Calculated properties

CrS in Cmcm by r2SCAN+rVV10 (remark: the magnetic order is undecided) → largest atomic moment 3.21 μB, magnetisation 0.00 T, size of the spin polarisation at Fermi level 0.0 % [measured: CrS (C2/c): ordered moment = 3.4 μB (for Cr, 77 K)]
Mn₂Pd₃Ag₁₅ in R-3m by r2SCAN → largest atomic moment 4.07 μB, magnetisation 0.00 T, size of the spin polarisation at Fermi level 0.0 %, lead of parallel spins over the best other order -105 meV per magnetic atom
NaNiTiF₇ in Imma by r2SCAN → volume 14.2 Å³ per atom
CsLa4Sb3SeS in R3m by HSE06 → calculated least direct gap 0.96 eV, density 5.52 g/cm³, energy above competing phases 16 meV/atom
NaHoS2 in R-3m by HSE06 (remark: 4f levels left out) → calculated least direct gap 4.07 eV
Cs₂PdI₄ in P4/mmm by DD-r2SCANH with spin-orbit coupling → excess of the least direct gap over the band gap by DD-r2SCANH 0.34 eV
RbBaSrCd₆ in Imm2 by r2SCAN → energy above competing phases 44 meV/atom
LiYSF₂ in P4mm by r2SCAN → energy of formation -3.26 eV per atom
BiIn2Te2 in P-3m1 by r2SCAN+rVV10 → shear modulus 13 GPa, Young's modulus 32 GPa
Ba₃AsAt₃ in I4₁32 by r2SCAN → energy of formation -1.73 eV per atom
Ba3Ta6Si4O26 in P-62m by G0W0 with the Bethe-Salpeter equation (from r2SCAN) → calculated optical gap by G0W0 and the Bethe-Salpeter equation 4.26 eV, energy of the lowest direct exciton by G0W0 and the Bethe-Salpeter equation 4.26 eV, calculated binding energy of the exciton that the optical gap counts 0.94 eV
NaHgF₄ in I-4m2 by r2SCAN → density 5.41 g/cm³, energy above competing phases 152 meV/atom, cohesive energy 2.60 eV/atom
BaSrZrTiO₆ in F-43m by HSE06 → net moment 0.00 μB per atom
NaAgTe in Pnma by r2SCAN → volume 25.2 Å³ per atom
LiAuTe in P4/nmm by r2SCAN → net moment 0.00 μB per atom
niobium difluoride in P4₂/mnm by r2SCAN → energy of formation -2.25 eV per atom
AgScSeS in R3m by the Wannier-Mott model (on r2SCAN's masses and permittivity) (remark: by the Wannier-Mott model) → calculated binding energy of the exciton that the optical gap counts 0.06 eV
pyrochlore Ca₂Os₂O₇ by r2SCAN → volume 12.2 Å³ per atom [measured: Ca2Os2O7 (Imma): volume = 12.22 Å³/atom (diffraction)]
Pd₃Te₄ in R-3m by r2SCAN+rVV10 → calculated band gap 0.00 eV [measured: Pd1.5Te2 (alloy): band gap = 0 eV (a metal, no gap)]
Na2O in Fm-3m, start: r²SCAN by GW (G₀W₀@r2SCAN) → calculated band gap 4.56 eV
BaBeAsH in P4/nmm by r2SCAN → calculated band gap 1.24 eV
Lu₁₂Ni₂Sn₃ in I4/mmm by r2SCAN → energy of formation -0.41 eV per atom
NiBi₃ in Pnma by r2SCAN → volume 27.6 Å³ per atom
LaRh3TlS2 in R-3m by PBE → volume 20.3 Å³ per atom
Ra₂AcBiO₆ in Fm-3m by r2SCAN → net moment 0.00 μB per atom
NaB₂F₇ in C2 by PBE → volume 14.5 Å³ per atom
ferric oxychloride in Pmmn by r2SCAN+rVV10 → largest atomic moment 3.73 μB, magnetisation 0.00 T, lead of parallel spins over the best other order -183 meV per magnetic atom
LiBaP in P-6m2 by r2SCAN+rVV10 → energy of formation -1.07 eV per atom
indium(III) fluoride in R-3c by r2SCAN+U → volume 14.8 Å³ per atom [measured: volume = 15.19 Å³/atom (diffraction)]
filled β-cristobalite-type CsTaN₂ by r2SCAN+rVV10 → volume 21.7 Å³ per atom
BaAlReO₆ in P312, spin-paired calculation by r2SCAN → energy of formation -2.56 eV per atom
CaNi2Rh3 in P6/mmm by PBE → net moment 0.00 μB per atom